[r²SCAN] KBa₂FeSe₄ (I4̄2m, tetragonal): maximum on-site magnetic moment = 3.68 μB, μ_0M = 0.00 T, E(lowest non-FM order) − E(FM) = -3 meV per magnetic atom
[r²SCAN] EuIrP (P2₁3, cubic): average volume per atom = 20.4 Å³ per atom
[r²SCAN] ScTi₄Al₈ (C2/m, monoclinic): average volume per atom = 16.6 Å³ per atom
[r²SCAN] Y₃Sc₉Ge₄ (P4mm, tetragonal): net spin moment = 0.00 μ_B/atom
[HSE] 4H-CdI2 (P63mc): calculated band-gap energy = 3.12 eV [experiment: band gap = 3.47 eV (an indirect gap, at an unstated temperature, from the absorption edge)]
[GGA-PBE] cerium sesquicarbide (I4̄3d, cubic): average volume per atom = 14.9 Å³ per atom
[r²SCAN] PrMn₂(AsO₄)₃ (C2/c, monoclinic): E_f = -1.87 eV/atom
[r2SCAN+rVV10] LiMnP (Imma, orthorhombic): maximum on-site magnetic moment = 3.84 μB, μ_0M = 0.00 T, E(lowest non-FM order) − E(FM) = -466 meV per magnetic atom
[HSE06+D3] dicalcium cuprate (Immm, orthorhombic): calculated band-gap energy = 3.27 eV [experiment: band gap = 1.7 eV (electron spectroscopy)]
[r2SCAN+rVV10] KSnAs (Pnma, orthorhombic): theoretical density = 4.15 g/cm3, cohesive energy (E_coh) = 2.92 eV/atom
[r²SCAN] Ta₃Re (Pm3̄n, cubic): calculated band-gap energy = 0.00 eV
[PBEsol+DMFT at 600 K, paramagnetic] spinel ZnFeCrO₄ (Imma, orthorhombic): largest single-axis instantaneous local moment from dynamical mean-field theory = 4.77 μB, largest dynamically screened local magnetic moment along a single axis in the paramagnetic phase (DMFT) = 4.7 μB, calculated energy gap of the paramagnetic state from dynamical mean-field theory = 2.3 eV
[r2SCAN+D4 with independent particles and HSE06's gap, where absorption reaches 1 per μm] AcTeBr (Pnma, orthorhombic), gap: HSE06, wavelength: 589, thickness: 500: photon energy at which the absorption coefficient reaches 1 μm⁻¹ = 2.55 eV
[r2SCAN+rVV10] Li₃Sc₃Te₂O₁₂ (P1, triclinic): theoretical density = 4.40 g/cm3, energy relative to competing phases = 24 meV per atom, cohesive energy (E_coh) = 5.35 eV/atom
[GGA-PBE] petedunnite (CaZnSi2O6) (C2/c): average volume per atom = 11.6 Å³ per atom [experiment: volume = 11.18 Å³/atom (diffraction)]
[r²SCAN] Li₂PdSn (F4̄3m, cubic): net spin moment = 0.00 μ_B/atom
[r²SCAN] Co2NiPt (I-4): E_f = -0.04 eV/atom
[r2SCAN+rVV10] CsMn₄AlAs₄ (I4̄m2, tetragonal): net spin moment = 0.00 μ_B/atom
[r2SCAN+U] MoOF2 (Cc): maximum on-site magnetic moment = 1.07 μB, μ_0M = 0.00 T, E(lowest non-FM order) − E(FM) = -4 meV per magnetic atom
[GGA-PBE] GdTiN₂ (R3̄m, rhombohedral): theoretical density = 8.01 g/cm3, energy relative to competing phases = 106 meV per atom, cohesive energy (E_coh) = 6.41 eV/atom, D(E_F) = 0.34 per eV per atom
[r²SCAN] FeNi₃Be₄ (P4/mmm, tetragonal): maximum on-site magnetic moment = 2.36 μB, μ_0M = 0.36 T, absolute DOS spin polarization at E_F = 11 %, E(lowest non-FM order) − E(FM) = 5.7 meV per magnetic atom
[r2SCAN+rVV10] K2CdPb (Cmcm): E_f = -0.25 eV/atom
[r²SCAN] NaBeH₃ (Pnma, orthorhombic): average volume per atom = 10.2 Å³ per atom
[r²SCAN] Cs₂AlH₃ (P6₃mc, hexagonal): calculated direct band gap = 1.86 eV
[r2SCAN+U] NaMn₂₃O₄₈ (Cmmm, orthorhombic): average volume per atom = 9.3 Å³ per atom
[r2SCAN+U] Fe₂Sc₃B₃O₁₂ (Ia3̄d, cubic): average volume per atom = 8.9 Å³ per atom
[r²SCAN] Nb₂NiOs₅ (Cmcm, orthorhombic): average volume per atom = 14.5 Å³ per atom
[r²SCAN] Zr₃FeSb₅ (P6̄2m, hexagonal): E_f = -0.32 eV/atom
[HSE] Rb3LiBe4As4 (Cm): calculated band-gap energy = 2.29 eV
[r2SCAN+D4] As₃S₆I (P1̄, triclinic): theoretical density = 3.20 g/cm3
[r2SCAN+D4] ThMoO4(TeO3) (P3m1): E_f = -2.40 eV/atom
[r²SCAN] NaHF(BF4) (Pc): average volume per atom = 11.2 Å³ per atom